NaAlTe₂ [I4/mcm, No. 140] was studied in LDA (remark: doubtful), where its mh* (harmonic average over directions) equals 0.651 m₀.
La₂PdNiAl₆ [P4mm, No. 99] was studied in PBE, where its ΔEf equals -0.6 eV/atom.
Within r2SCAN, Li₆CO [P6̄m2, No. 187] is found to have a calculated bandgap of 0.0 eV.
InGaTeSe [Ima2] was studied in r2SCAN, where its average volume per atom equals 29 Å3/atom.
TiS2 [P-3m1] was studied in optB88-vdW, where its average volume per atom equals 19 Å3/atom. In experiments on it, the volume is 18.96 Å³/atom (diffraction).
A 2D sheet of Sc₂SeTe₂ was studied in PBE, where its VBM depth below vacuum equals 5.3 eV.
Within r2SCAN, V₄AlTe₈ [F4̄3m, No. 216] (on the lattice of Nb4AlTe8) is found to have a net magnetic moment μ of 0.5 μB/atom.
Within SCAN, Ba2FeNbO6 [P4/mmm] (started as Amm2) (remark: doubtful: it includes the strain energy of another functional's geometry) is found to have an energy relative to the P4/mmm phase of -0.01 meV per atom.
Within GFN1-xTB (tight binding), ordered Sn₀.₃Ge₀.₄Si₀.₃ [Cm, No. 8] (+2% biaxial strain in the (11-20) plane) is found to have an average volume per atom of 26 Å3/atom.
ordered ScIn₀.₅Al₀.₅O₃ [R3, No. 146] was studied in HSE03, where its calculated Eg^dir equals 4.984 eV.
TaNbO₅ [I4mm, No. 107] was studied in HSE06@PBE, where its calculated Eg^dir equals 3.175 eV.
Within PBEsol, Zr2N2O [I4/mmm] (remark: doubtful) is found to have an electron band mass of 0.32 m₀.
Pb₂HfSnO₆ [P4/mmm, No. 123] (at 10 GPa) was studied in PBEsol, where its electron band mass equals 0.26 m₀.
ordered CdS₀.₅Se₀.₅ [P4̄m2, No. 115] was studied in PET-OMAD-S (machine-learned potential), where its average volume per atom equals 26 Å3/atom.
Within PBEsol, a sheet of HfSe2 is found to have a mh* (harmonic average over directions) of 0.164 m₀.
Within PET-OMAD-S (machine-learned potential), Al₂NP [P4̄m2, No. 115] is found to have an average volume per atom of 15 Å3/atom.
VSiO₄ [I4₁md, No. 109] was studied in PBEsol, where its G_VRH equals 147.6 GPa, its aggregate Young's modulus Y (VRH) equals 375.3 GPa, its second-order elastic constant C11 equals 523.5 GPa, its second-order elastic constant C12 equals 63.87 GPa, its second-order elastic constant C13 equals 197.2 GPa and its second-order elastic constant C33 equals 525.4 GPa.
cubic perovskite CsPbBr₃ was studied in GW (G0W0 from PBE), where its calculated Eg^dir equals 2.727 eV.
Within PBE, Cu3Pt [Fm-3m] is found to have an average volume per atom of 13 Å3/atom.
Within PET-OMAD-S (machine-learned potential), AlZrCN [P4/mmm] is found to have an average volume per atom of 11 Å3/atom.
Within optB88-vdW, MnFeNi [P3m1] (-2.25% uniaxial strain along [0001]) is found to have a DOS within ~0.2 eV of EF of 1.345 states/eV per atom, a mean magnitude of the group velocity on the Fermi surface of 2.707 10⁵ m/s, an energy relative to the unstrained structure of 7.539 meV per atom and a σ (uniaxial, tension positive) of -10.32 GPa.
ordered SnS₀.₂₅Se₀.₂₅Te₀.₅ [Pm, No. 6] was studied in PET-OMAD-S (machine-learned potential), where its G_VRH equals 21.09 GPa, its aggregate Young's modulus Y (VRH) equals 51.93 GPa, its ν_VRH equals 0.231, its longitudinal sound velocity vl (polycrystalline) equals 3.106 km s⁻¹, its transverse sound velocity vt of the polycrystalline aggregate equals 1.837 km s⁻¹ and its Debye temperature from elastic constants equals 199.7 K.
AgCu3O2 [R-3m] was studied in PBEsol (remark: doubtful), where its relative permittivity εr (electronic contribution, averaged over directions) equals 9.499 and its polarization-averaged long-wavelength refractive index equals 3.082.
Within PBE+U, In3MnFe2O9 [Cmcm] is found to have an a of 10.21 angstrom, a unit-cell edge length b of 5.893 angstrom and a cell length c of 12.20 angstrom.
ordered Hf₀.₅Ti₀.₅V₂H₄ [I4̄, No. 82] (at 8 GPa) was studied in PET-OMAD-S (machine-learned potential), where its average volume per atom equals 7 Å3/atom.
Pb2SSe [P2/m] was studied in PBEsol, where its lowest Γ-point phonon frequency excluding acoustic modes (imaginary reported as negative) equals 33.72 1/cm.
Within PBEsol, TiSi₂O₆ [C2, No. 5] (+1% biaxial strain in the (100) plane) is found to have a first-shell Ti bond distance (max.) of 1.806 angstrom and an εzz (z normal to the (100) plane) of -0.273 %.
Within SevenNet-l3i5 (machine-learned potential), Ge13Si [R3m] is found to have an average volume per atom of 23 Å3/atom.
Within SevenNet-l3i5 (machine-learned potential), LiMgF₃ [Pm3̄m, No. 221] is found to have a longitudinal sound velocity vl (polycrystalline) of 6.905 km s⁻¹, a transverse sound velocity vt of the polycrystalline aggregate of 3.965 km s⁻¹ and a Debye temperature from elastic constants of 573.7 K.
Within MACE-MPA-0+D3(BJ) (machine-learned potential), SiCl₃ [C2/m, No. 12] (+6.75% shear strain between [010] and [100]) (remark: without LO-TO splitting) is found to have a highest Γ-point phonon frequency of 602 1/cm.
Pb₂ZrNbO₆ [P4/mmm, No. 123] (-1% biaxial strain in the (001) plane) was studied in PBEsol, where its average volume per atom equals 14 Å3/atom.
ordered Ge₀.₂₅Si₀.₇₅ [Imm2, No. 44] (+1.5% biaxial strain in the (010) plane) was studied in r2SCAN, where its average volume per atom equals 21 Å3/atom.